Calculated properties

crystal; space group; measured; method; remark; ε_s
orthorhombic BiO4Sb; No. 65; BiO4Sb (C2/c): static permittivity = 20.1 (powder, dielectric measurement at 1 MHz); PBE; doubtful; 23.6